Computed values

GGA-PBEsol gives TaMoSi2C4 in P3m1 (at 4 GPa) a V/N of 11.5 Å3/atom.
rev-vdW-DF2 gives trigonal TiAs₂O₆F₂ in P-3m1 (using the TiP₂O₆F₂ cell parameters) (remark: doubtful) a conduction-band effective mass of 0.83 mₑ.
MS-PBEl predicts that tetragonal CoPt₃ in I4/mmm has a density of electronic states g(E) within roughly 0.2 eV on either side of the Fermi level of 1.109 states/eV per atom, a ⟨vF⟩ of 2.900 10⁵ m/s, a spin polarization around the Fermi energy of 0.00 % and a maximum atom-resolved spin moment of 2.095 μ_B. In the lab, CoPt3 (L1_2 ordered, Pm-3m) shows an ordered moment of 1.64 μB (for Co, bulk, chemically ordered, polarized neutron scattering).
r²SCAN gives L12 Pt₃Ag in Pm-3m (+2.25% strain applied along the [111] axis) a unit-cell parameter a of 3.984 Å, a calculated density of 18.21 g/cm3, an average nearest-neighbor distance of 2.789 Å, a shortest center-to-vertex distance in the Ag coordination polyhedron of 2.789 Å, a maximum distance from Ag to its first-shell neighbors of 2.845 Å and a mean ε_trans of -0.704 %. Experiment gives unstrained Pt3Ag (L1_2, Pm-3m) a = 3.89 Å.
GGA-PBEsol predicts that W2CoB2 in P4/mbm has a V/N of 10.2 Å3/atom. Measurements on W2CoB2 (Immm) find a volume of 10.26 Å³/atom (diffraction).
optB88-vdW predicts that LuBiO3 in R3c has a conduction-band effective mass of 0.73 mₑ.
HSE gives triclinic Cu₂CdSnS₂Se₂ in P1 (P1 ordering, 50% unlike pairs) (remark: doubtful: it includes the strain energy of another functional's geometry) an energy per atom referenced to the C2 atomic arrangement of 20.90 meV atom⁻¹.
GGA-PBEsol predicts that trigonal Hf₅NbAl₂C₄ in P3m1 has a calculated density of 10.28 g/cm3, an average nearest-neighbor distance of 2.343 Å, a unit-cell parameter a of 3.237 Å, a c lattice constant of 19.36 Å and a mean first-shell distance at the Hf site of 2.271 Å.
vdW-DF2 predicts that orthorhombic SrCa₃Ir₂Ag₂N₂ in Fmmm has a V/N of 21.5 Å3/atom.
M06-SX predicts that In2Al6Sb5As3 in P3m1 has a photon energy at which the absorption coefficient reaches 10 μm⁻¹ of 2.767 eV, a reflectivity at 589 nm of 31.45 %, a refractive index at 589 nm of 3.549, an extinction coefficient k at 589 nm of 0.126, a refractive index at 193 nm of 1.153 and an extinction coefficient k at 193 nm of 2.542.
TM gives HfPtMn in I4mm a net spin moment of 0.00 μB per atom.
GGA-PBEsol predicts that ZnGa2S2TeSe in P1 (+1.6% uniaxial strain along [001]) has a median of the optical transition energies of 4.767 eV, an elastic strain energy of 1.379 meV atom⁻¹ and a uniaxial stress σ (positive in tension) of 1.248 GPa.